DFT results

compound  symmetry  theory  cell volume per atom [A^3/atom]  observed
rhombohedral Ba2Sr2IrS6  R32  MACE-MPA-0 (machine-learned potential)  26.5  -
monoclinic Pt2PdTeSe5  Cm  rVV10  22.4  -
tetragonal BaCaAg2S2F2  P4mm  SevenNet-l3i5 (machine-learned potential)  19.7  -
orthorhombic ZrPtGe  Pnma  PET-OMAD-S (machine-learned potential)  16.8  volume = 16.91 Å³/atom (295 K, diffraction)
CrB-type ZrSi  -  GGA-PBEsol  17.2  volume = 17.49 Å³/atom (diffraction)
orthorhombic Bi4O4TeS  Cmmm  r²SCAN  19.2  -
monoclinic K2CdPbO4  P2/m  mBEEF  15.8  -
Zr2S  P-3m1  GGA-PBEsol  19.7  -